compound; symmetry; case; functional; remark; result; measured
MoSnTe4; No. 11; at 4 GPa; r2SCAN+rVV10; -; electronic DOS in a window of about ±0.4 eV centered on the Fermi energy 0.398 states/eV per atom; -
SrHfC3N6; R3; +0.75% shear strain between [0001] and [1-100]; GGA-PBEsol; -; theoretical smallest direct gap 3.647 eV; -
V2SiN; P4/mmm; -; GGA-PBE; not the ground state; magnetic moment 0.12 μB per atom; -
AlGaAsSb; No. 156; -; PET-OMAD-S (machine-learned potential); -; formation energy per atom -0.19 eV/atom; -
Sn8S2Se3Te3; No. 25; -; HSE06@PBE; doubtful: the gap is so narrow that the bands may be crossed or inverted; theoretical smallest direct gap 0.389 eV; -
Zn2Mg3Se5; No. 139; -; LDA; -; formation energy per atom -0.87 eV/atom; -
GaIn2SbN4; No. 8; cell parameters taken from In2GaAlN4; GGA-PBE; -; theoretical smallest direct gap 0.676 eV; -
InGaYN3; No. 8; -; GGA-PBEsol; -; ⟨d_NN⟩ (In site, 4-fold coordination) 2.137 Å; -
WMoS4; -; two-dimensional structure; GGA-PBEsol; -; lowest optical phonon frequency at Γ (imaginary shown as negative) 144.6 cm^-1; -
Mn4WVTi2; No. 166; -; PET-OMat-S (machine-learned potential); -; volume per atom 12.9 A^3/atom; -
W3S4Se2; -; sheet, +4.5% biaxial strain in its plane; PW91; doubtful; VBM depth below vacuum 5.14 eV; -
In2PSb; No. 166; -; LDA; -; bulk elastic modulus 70 GPa; -
beta-lithium aluminum hydride; -; uniaxial [001] strain of +2%, laterally clamped; PET-OMAD-S+D3(BJ) (machine-learned potential); -; "strain energy 0.529 meV/atom; uniaxial stress (+ tensile, − compressive) 1.050 GPa"; -
hafnium titanate; No. 26; under biaxial strain of +0.75% in the (100) plane; GGA-PBEsol; -; m_e* 1.58 mₑ; -
NbZrPb2O6; No. 123; +1.5% uniaxial deformation along [110]; GGA-PBEsol; -; theoretical E_g 0.00 eV; -
PtTiSi4; No. 38; -; GGA-PBEsol; -; formation energy per atom -0.31 eV/atom; -
cubic SrTiO3; Pm-3m; +2.4% biaxial strain in the (110) plane, other dimensions held; rigid-ion Morse (force field); -; "strain energy 16.65 meV/atom; mean in-plane normal stress in the tension-positive convention 8.685 GPa"; -
SbVS4; P-6m2; no spin; vdW-DF-cx; doubtful; electronic DOS in a window of about ±0.4 eV centered on the Fermi energy 0.608 states/eV per atom; -
Pt2CsSe3; No. 166; -; rSCAN; -; theoretical E_g 1.18 eV; -
PtZrSn2S4Se4; -; two-dimensional structure; optB86b-vdW; -; VBM depth below vacuum 6.11 eV; -
SnSiGe2; No. 12; under biaxial strain of -2% in the (001) plane; GGA-PBE; -; "strain energy 7.977 meV/atom; mean in-plane normal stress in the tension-positive convention -2.453 GPa"; -
zinc-blende gallium nitride; No. 216; under biaxial strain of +1.5% in the (001) plane; GGA-PBE; -; static ε_r 11.3; unstrained GaN (zincblende, F-43m): static permittivity = 9.3
FeMnMo4B4; No. 83; -; GGA-PBEsol; -; "electronic DOS in a window of about ±0.2 eV centered on the Fermi energy 0.480 states/eV per atom; near-E_F spin polarization -14.90 %; maximum local spin moment 1.753 μ_B"; -
WVO5; No. 31; at 6 GPa; GGA-PBEsol; -; volume per atom 12.2 A^3/atom; -
fluorite-type cobalt disilicide; No. 225; under biaxial strain of +1.6% in the (001) plane; LDA; -; lowest optical phonon frequency at Γ (imaginary shown as negative) 323.9 cm^-1; -
Mo4Ta2CN5; No. 156; -; GGA-PBEsol; doubtful: it includes the strain energy of another functional's geometry; formation energy per atom -0.86 eV/atom; -
SnCo2Zr; No. 225; cell parameters taken from TiCo2Sn; LDA; doubtful: the smearing may have much effect on the result; magnetic moment 0.24 μB per atom; unstrained SnCo2Zr (Fm-3m): saturation moment per atom = 0.41 μB
CdMgSSe; No. 156; -; GGA-PBEsol; -; static ε_r 8.3; -
SrGa2; P6/mmm; on the lattice of CaGa2; GGA-PBEsol; -; "DOS(E_F) 0.475 states/eV per atom; Fermi velocity averaged over the Fermi surface 6.421 10⁵ m/s"; -
cesium hexachlorostannate; No. 225; -; HSE06@PBE; -; theoretical smallest direct gap 3.888 eV; optical gap = 4.39 eV (powder, UV-vis absorption edge)
gallium arsenide; -; uniaxial [111] strain of -4.5%, laterally clamped; PBE+D3(BJ); -; lowest optical phonon frequency at Γ (imaginary shown as negative) 276.7 cm^-1; -
KNa2AgO2; I4mm; -; GGA-PBEsol; -; theoretical E_g 1.78 eV; -